Formula; Space group; System; Method; Remark; Result; experiment
Zr2Ca3BaRb4O10; C2; -; DFT (r2SCAN); -; energy of formation -2.81 eV per atom; -
VLiO2; C2/m; -; r2SCAN+U; -; bulk modulus 129 GPa; -
Al7Ga4Fe32Si21; R3m; -; DFT (r2SCAN); -; volume 10.6 Å³ per atom; -
NbInK2O5 (201); Ima2; -; DFT (r2SCAN); perhaps lowered by a distortion; surface energy 0.63 J/m²; -
In3Pt5; R3m; -; DFT (r2SCAN); -; volume 18.8 Å³ per atom; -
ScLuCaO4; Pnma; -; PBE0; -; energy of formation -3.51 eV per atom; -
ZnLi2SiSe4; I-42m; face: (0 0 1); r2SCAN+rVV10; with most of the surface rearranged; share of the equilibrium shape on {001} 9 %; -
Zr2Y2O6ClF; R-3m; -; r2SCAN+rVV10; -; net moment 0.00 μB per atom; -
LaCsO2; R-3m; -; a learned potential, on slabs that it relaxed and DFT didn't; -; "mean surface energy of the equilibrium shape, from slabs that a learned potential relaxed and DFT didn't 0.53 J/m²; share of the equilibrium shape on its main form of face, from slabs that a learned potential relaxed and DFT didn't 72 %; flatness of the equilibrium shape, from slabs that a learned potential relaxed and DFT didn't 1.3; elongation of the equilibrium shape, from slabs that a learned potential relaxed and DFT didn't 1; sphericity of the equilibrium shape, from slabs that a learned potential relaxed and DFT didn't 0.85"; -
Sc2Sr2O5 (0001); R-3m; -; r2SCAN+rVV10; -; surface energy 0.37 J/m²; -
Au3Co2Nb3 (001); P2/m; -; DFT (r2SCAN); -; adsorption energy of whole H2O in r2SCAN -0.23 eV; -
AlCoFeGe; F-43m; compare: mixture; BEEF-vdW; -; "formation energy in BEEF-vdW -0.229 eV per atom; spread of the formation energy over BEEF-vdW's ensemble 0.097 eV per atom; spread of the energy above the mixture of its competing phases 69 meV per atom; share of the ensemble in which it lies below the mixture of its competing phases 11 %"; -
Ba2InSbSe5; Cmc21; -; hybrid DFT (HSE06); -; "calculated least direct gap 2.03 eV; calculated band gap with spin-orbit coupling 1.46 eV"; band gap = 1.92 eV (powder)
MgMoS4; C2/m; -; G₀W₀@r2SCAN; -; calculated band gap by G0W0 1.93 eV; -
Al3CoZrSc; P-3m1; -; DFT (r2SCAN); -; net moment 0.12 μB per atom; -
Bi3Cu4Y5 (01-12); P-3m1; -; DFT (r2SCAN); -; surface energy 0.85 J/m²; -